First-principles data

Calculations on Nb$_{7}$B$_{4}$C$_{4}$ (Immm, No. 71) with r²SCAN yield a volume of 11 Å³ per atom. Experiment gives Nb7B4C4 (Immm) a volume of 10.91 Å³/atom (diffraction). With r²SCAN, we obtain for Ca2MnIrSi2 (P-4m2) an energy of formation of -0.7 eV per atom. With r²SCAN+rVV10, we obtain for thallium hexafluoroantimonate (R-3, No. 148) a density of 5.95 g/cm³, an energy above competing phases of -167 meV/atom and a cohesive energy of 3.81 eV/atom. Calculations on barium imide (Pnma, No. 62) with r²SCAN yield a volume of 18 Å³ per atom. Calculations on TlBaOBr (P21/m) with r²SCAN+rVV10 yield a volume of 27 Å³ per atom. Calculations on Pt/Rh/Pd(111) at +1.5% strain with RPBE yield a d-band centre of -2.27 eV, a lowest exchange energy with the second layer of 0.20 eV and a height of OH above the scaling line of 0.19 eV. With r²SCAN, we obtain for gamma-gallium an energy of formation of 0.1 eV per atom. Calculations on a (211) slab of antiperovskite La$_{3}$InO (Pm-3m, No. 221) with GGA-PBE yield a surface energy of 1.0 J/m². Calculations on the (100) surface of rock-salt TiN (Fm-3m) with r²SCAN yield an adsorption energy of whole H2 in r2SCAN of -0.08 eV. With r²SCAN, we obtain for ordered Ge$_{0.5}$Si$_{0.5}$O$_{2}$ (I4$_{1}$md, No. 109) a net moment of 0.0 μB per atom. Calculations on the (10-10) surface of KNa2 (P63/mmc) with RPBE yield a barrier to splitting gaseous NH3 in RPBE of 1.30 eV, a barrier to splitting adsorbed NH3 in RPBE of 1.61 eV, a transition-state energy for splitting NH3 in RPBE of 1.30 eV, an adsorption energy of whole NH3 in RPBE of -0.32 eV and an energy of NH3's fragments side by side in RPBE of 0.05 eV. With r²SCAN, we obtain for ScMg$_{2}$ (I4/mmm, No. 139) an energy of formation of 0.0 eV per atom. With r²SCAN, we obtain for a (001) slab of EuTiN$_{2}$ (Pmmn, No. 59) a barrier to splitting adsorbed H2 in r2SCAN of 0.12 eV, a barrier to splitting gaseous H2 in r2SCAN of 0.02 eV, an energy of H2's fragments side by side in r2SCAN of -0.36 eV, a transition-state energy for splitting H2 in r2SCAN of 0.02 eV and an adsorption energy of whole H2 in r2SCAN of -0.10 eV. With r²SCAN, we obtain for a (001) slab of Ti$_{16}$N$_{15}$ (P4/mmm, No. 123) (remark: on the first side of (001), nearest to N and Ti) a barrier to splitting gaseous H2 in r2SCAN of 0.74 eV, a barrier to splitting adsorbed H2 in r2SCAN of 0.89 eV, a transition-state energy for splitting H2 in r2SCAN of 0.74 eV and an energy of H2's fragments side by side in r2SCAN of 0.67 eV. With GGA-PBEsol, we obtain for ⅓ CCH + ⅓ H + ⅓ N on the C face of 3C-SiC(111) a grafting energy of -0.346 eV per site. With PBEsol, we obtain for SiC: 4H-SiC with 2 Al and 3 C added, and 2 Si removed, in charge state −1, structure dd16aa an energy from the start of 1.09 eV. Calculations on Pr$_{3}$Pd$_{6}$Ga$_{2}$ (Fmm2, No. 42) with r²SCAN yield an energy of formation of -0.8 eV per atom. With r²SCAN+rVV10, we obtain for PbFCl-type calcium fluorobromide (P4/nmm, No. 129) a net moment of 0.0 μB per atom. Calculations on LaCuBiSb (P4/nmm, No. 129) with r²SCAN yield a density of 8.52 g/cm³, an energy above competing phases of -4 meV/atom, a cohesive energy of 3.93 eV/atom and a states at Fermi level of 0.32 per eV per atom. Calculations on ThAl$_{2}$As$_{2}$Te$_{2}$ (P-3m1, No. 164) with HSE06+D3 yield a calculated least direct gap of 1.20 eV, a density of 5.59 g/cm³ and an energy above competing phases of 282 meV/atom. Calculations on CH$_{4}$ on the Ca site of Ca-doped MgO(001) at an applied strain of −2% with PBE-D3 yield a distance from the site of 2.98 Å and a shift of the vacuum level of -0.28 eV. With r²SCAN, we obtain for Pd$_{3}$Tl (Pm-3m, No. 221) a density of 13.12 g/cm³, an energy above competing phases of 35 meV/atom, a cohesive energy of 3.81 eV/atom and a states at Fermi level of 0.86 per eV per atom. With r²SCAN, we obtain for a (10-11) slab of LiAc$_{2}$Rh$_{3}$ (R-3m, No. 166) (a different cut) a surface energy of 0.9 J/m². With r²SCAN+rVV10, we obtain for ScOCl (R-3m) a hole self-trapping energy of 0.28 eV and a depth of the self-trapped hole's level of 1.31 eV.